Computed values

[DFT-HSE06] half-Heusler TiCoSb [F-43m]: calculated smallest valence-to-conduction band separation at the same k-point = 2.39 eV
[r2SCANh] LaRhTe [F-43m]: calculated smallest valence-to-conduction band separation at the same k-point = 1.57 eV, crystallographic density Dx = 8.06 g/cm^3, formation energy with respect to competing phases = -10 meV/atom
[DFT-HSE06] Ba2O(SO4) [I4/mcm]: calculated smallest valence-to-conduction band separation at the same k-point = 3.61 eV
[DFT-HSE06] BaAlH₅ [Pna2₁]: calculated smallest valence-to-conduction band separation at the same k-point = 3.80 eV
[DFT-HSE06] cubic perovskite CsCaCl₃ [Pm-3m]: calculated smallest valence-to-conduction band separation at the same k-point = 7.06 eV
[r2SCAN+U] Ba₂GdCu₃O₆ [P4/mmm]: calculated smallest valence-to-conduction band separation at the same k-point = 1.42 eV
[DFT-HSE06] NaYZn₂F₈ [I422]: calculated smallest valence-to-conduction band separation at the same k-point = 7.39 eV
[DFT-HSE06] MgPt₃O₆ [Cmmm]: calculated smallest valence-to-conduction band separation at the same k-point = 1.37 eV, calculated band gap including spin-orbit coupling = 1.23 eV
[DFT-HSE06] MgTeO₄ [P2₁/c]: calculated smallest valence-to-conduction band separation at the same k-point = 3.30 eV, calculated band gap including spin-orbit coupling = 3.31 eV
[HSEsol] Zn₃In₂Te₆ [R3]: calculated smallest valence-to-conduction band separation at the same k-point = 1.55 eV, crystallographic density Dx = 5.79 g/cm^3, formation energy with respect to competing phases = 18 meV/atom
[HSE06+D3] ZrP2O6F2 [P-3m1]: calculated smallest valence-to-conduction band separation at the same k-point = 6.09 eV, crystallographic density Dx = 3.17 g/cm^3, formation energy with respect to competing phases = -33 meV/atom
[DFT-HSE06] CaAs₂O₆ [P-31m]: calculated smallest valence-to-conduction band separation at the same k-point = 6.01 eV
[r2SCAN+U] Cu₅MgO₈ [I-4m2]: calculated smallest valence-to-conduction band separation at the same k-point = 0.98 eV
[DFT-HSE06] AlV₃O₉ [C2/c]: calculated smallest valence-to-conduction band separation at the same k-point = 4.04 eV, crystallographic density Dx = 2.82 g/cm^3, formation energy with respect to competing phases = -11 meV/atom
[DFT-r2SCAN] Sr₄Hf₃O₁₀ [I4/mmm]: calculated smallest valence-to-conduction band separation at the same k-point = 4.47 eV
[r2SCANh] CaPbZr₂O₆ [Pmc2₁]: calculated smallest valence-to-conduction band separation at the same k-point = 4.50 eV, crystallographic density Dx = 6.45 g/cm^3, formation energy with respect to competing phases = 32 meV/atom
[r2SCANh] Ra2CuTeO6 [I4/mmm]: calculated smallest valence-to-conduction band separation at the same k-point = 2.40 eV, crystallographic density Dx = 8.59 g/cm^3, formation energy with respect to competing phases = 35 meV/atom
[DFT-HSE06] AgCuZnGeTe₄ [I-4]: calculated smallest valence-to-conduction band separation at the same k-point = 0.37 eV, calculated band gap including spin-orbit coupling = 0.13 eV
[DFT-HSE06] H₅As₃O₁₀ [P-1]: calculated smallest valence-to-conduction band separation at the same k-point = 5.57 eV
[DFT-PBEsol] Sc₃AlO₆ [R-3]: calculated smallest valence-to-conduction band separation at the same k-point = 4.52 eV
[DFT-HSE06] Sr₄PI₅ [C2/m]: calculated smallest valence-to-conduction band separation at the same k-point = 2.85 eV
[DFT-HSE06] AgGa₂AsSe₂ [I-4m2]: calculated smallest valence-to-conduction band separation at the same k-point = 0.92 eV
[DFT-HSE06] Sr2ZnS3 [Pnma]: calculated smallest valence-to-conduction band separation at the same k-point = 3.34 eV
[DFT-HSE06] CuC₄H₄O₄·H₂O [P-1]: calculated smallest valence-to-conduction band separation at the same k-point = 4.20 eV
[DFT-HSE06] MgSc₂S₄ [Fd-3m]: calculated smallest valence-to-conduction band separation at the same k-point = 2.61 eV; vs measured: band gap = 3.0 eV (powder, 300 K, optical)
[DFT-HSE06] SrGa4Se7 [Pmn21]: calculated smallest valence-to-conduction band separation at the same k-point = 2.84 eV, crystallographic density Dx = 4.61 g/cm^3, formation energy with respect to competing phases = 38 meV/atom
[DFT-HSE06] Mg₂InSbN₄ [Pmn2₁]: calculated smallest valence-to-conduction band separation at the same k-point = 2.24 eV, calculated band gap including spin-orbit coupling = 2.24 eV
[DFT-HSE06] Ag₂F₅ [P-1]: calculated smallest valence-to-conduction band separation at the same k-point = 1.95 eV, crystallographic density Dx = 4.69 g/cm^3, formation energy with respect to competing phases = -1 meV/atom
[DFT-HSE06] Pb₄SeS₃ [R-3m]: calculated smallest valence-to-conduction band separation at the same k-point = 0.85 eV, calculated band gap including spin-orbit coupling = 0.33 eV
[DFT-HSE06] Te [P3₁21]: calculated smallest valence-to-conduction band separation at the same k-point = 0.90 eV; vs measured: band gap = 0.33 eV
[DFT-HSE06] walstromite (BaCa₂Si₃O₉): calculated smallest valence-to-conduction band separation at the same k-point = 6.58 eV
[DFT-HSE06] AgZn2GaSe4 [I-42m]: calculated smallest valence-to-conduction band separation at the same k-point = 1.77 eV, calculated band gap including spin-orbit coupling = 1.68 eV, crystallographic density Dx = 5.37 g/cm^3, formation energy with respect to competing phases = 8 meV/atom